Simulation summary

crystal & symmetry & system & method & remark & result & experimental value \\
\hline
Sr$_3$V$_2$O$_8$ & C2, no. 5 & - & PBEsol & - & average volume per atom 13.8 Å³/atom & Sr3V2O8 (R-3m): volume 14.10 Å³/atom (diffraction) \\
Sr$_2$SbI & R$\bar{3}$m, no. 166 & - & rev-vdW-DF2 & - & directionally averaged hole effective mass (harmonic mean) 0.493 m₀ & - \\
C4H10Se & P21 & at 3 GPa & LDA & - & calculated minimum vertical band gap 3.685 eV & - \\
MoCl$_3$ & Pm$\bar{3}$m, no. 221 & external pressure of 1.5 GPa & r2SCAN & - & calculated E$_g$ 0.00 eV & - \\
KAgC$_2$N$_2$ & R$\bar{3}$m, no. 166 & - & TASK & - & electron band mass 1.11 m₀ & - \\
1:2 ordered perovskite Ba$_3$CoTa$_2$O$_9$ & - & - & PBEsol & - & D(E) averaged from about 0.4 eV below to about 0.4 eV above E$_F$ 0.232 states/eV per atom; spin polarization P close to the Fermi level -98.92 %; largest local spin magnetic moment μ$_{spin}$ 2.584 μB & - \\
ZnAl$_4$P$_4$S & R3m, no. 160 & - & r2SCAN & - & electron band mass 0.35 m₀ & - \\
C$_4$H$_6$N$_2$Te$_3$ & P2$_1$/c, no. 14 & - & HSE12 & doubtful & electron band mass 2.47 m₀ & - \\
CuAuAgIn & I$\bar{4}$m2, no. 119 & external pressure of 6 GPa & PET-OMat-S (machine-learned potential) & - & average volume per atom 16.5 Å³/atom & - \\
BaAgBi & P6$_3$/mmc, no. 194 & (11$\bar{2}$0) plane strained biaxially by +3%, remaining dimensions unchanged & PBEsol & - & E$_{strained}$ − E$_{unstrained}$ 14.16 meV per atom; mean in-plane stress (negative in compression) 2.320 GPa & - \\
Hf$_6$Sb$_2$As & P$\bar{6}$2m, no. 189 & - & r2SCAN & - & E$_{form}$ -0.62 eV/atom & - \\
Mg$_2$Gd$_3$Cd & Cmmm, no. 65 & using the Mg$_2$Gd$_3$In cell parameters & PBEsol & - & net magnetization 3.80 Bohr magnetons per atom & - \\
Pd$_5$Ag$_2$As & I4/mmm, no. 139 & - & PBEsol & - & average volume per atom 15.2 Å³/atom & - \\
Sr$_3$Pd$_7$Cu$_2$ & R$\bar{3}$m, no. 166 & external pressure of 2.5 GPa & PBEsol & - & D(E) averaged from about 0.4 eV below to about 0.4 eV above E$_F$ 0.441 states/eV per atom & - \\
V$_5$Mn$_6$Si & Cmmm, no. 65 & - & MACE-MPA-0 (machine-learned potential) & - & compression modulus 239 GPa & - \\
Ga$_3$AlN$_4$ & P3m1, no. 156 & [0001] axis strained by +1.6%, remaining dimensions unchanged & r2SCAN & - & average nearest-neighbour interatomic distance 1.935 angstrom; distance from aluminum to the closest atom in its first coordination shell 1.908 angstrom; longest Al bond length in the first coordination shell 1.921 angstrom & - \\
Y$_5$P$_4$Sb & R$\bar{3}$m, no. 166 & - & SCAN & - & D(E) averaged from about 0.2 eV below to about 0.2 eV above E$_F$ 0.139 states/eV per atom & - \\
PtAu$_3$Pd$_3$Al & C2/c, no. 15 & - & PBEsol & - & average volume per atom 15.3 Å³/atom & - \\
Y$_4$SeTe$_5$ & C2/m, no. 12 & - & r2SCAN-L & doubtful: it includes the strain energy of another functional's geometry & E$_{form}$ -1.60 eV/atom & - \\
V$_4$MoSi$_3$C$_8$ & P3m1, no. 156 & - & PBEsol & - & E$_{form}$ 0.14 eV/atom & - \\
Ag$_7$AuIn$_2$Sb & Cm, no. 8 & - & MACE-MPA-0 (machine-learned potential) & - & lowest ω$_{opt}$(Γ) (< 0 if imaginary) 47.39 1/cm & - \\
LuAlSi$_2$ & P$\bar{3}$m1, no. 164 & - & HSE06 & - & D(E) averaged from about 0.2 eV below to about 0.2 eV above E$_F$ 0.276 states/eV per atom & - \\
SrTiNiAs2 & I-4m2 & on the lattice of SrVNiAs2 & PBEsol & - & calculated E$_g$ 0.00 eV & - \\
CrFeH & Pmma, no. 51 & (100) plane strained biaxially by +1.5%, remaining dimensions unchanged & r2SCAN & doubtful & E$_{strained}$ − E$_{unstrained}$ 7.270 meV per atom & - \\